Simulation summary

Calculations on MgZr$_{3}$N$_{4}$(1 0 0) (space group I4/mmm) (thickness t = 11.3 Å) with HSE06 yield a calculated energy band gap of 0.00 eV.

With HSE06, we obtain for the (11-20) surface of AuCoS2 (space group R-3m) (10.0 Å film) a calculated energy band gap of 1.25 eV.

Calculations on GaAlBAs2P (space group C2) with r2SCAN yield a calculated energy band gap of 0.85 eV.

Experimentally, MgGeN2 (Pna21) has a band gap of 4.28 eV (film, optical transmittance). With revTPSS, we obtain for MgGeN$_{2}$(1 1 0) (space group I$\bar{4}$2d) (thickness t = 8.3 Å) a calculated energy band gap of 1.94 eV.

With HSE06, we obtain for the (11-20) surface of Ba2Zn2O2SeTe (space group P3m1) (8.4 Å film) a calculated energy band gap of 3.03 eV.

In experiments on RuO2 (phase not stated), the band gap is 0 eV (metallic, no gap). With HSE03, we obtain for RuO$_{2}$ (space group C2/m) a calculated energy band gap of 0.00 eV.

Calculations on Cs$_{2}$PtF$_{6}$ (space group Fm$\bar{3}$m) with PBE0@PBE yield a calculated energy band gap of 5.65 eV.

With r2SCAN, we obtain for a (110) film of Li2CdSb (about 7 Å thick, with Mg for the outermost Cd) a calculated energy band gap of 0.00 eV.

Calculations on the (110) surface of TiTaMo2 (space group P4mm) (8.9 Å film) with HSE06 yield a calculated energy band gap of 0.00 eV.

With HISS, we obtain for InGaF$_{6}$ (space group R$\bar{3}$) a calculated energy band gap of 8.27 eV.

With MS0, we obtain for MgAg2SiS4 (space group I-42m) a calculated energy band gap of 2.07 eV.

Calculations on a 2D sheet of MgNi$_{3}$F$_{8}$ (space group R$\bar{3}$m) (2L) with HSE03 yield a calculated energy band gap of 5.83 eV.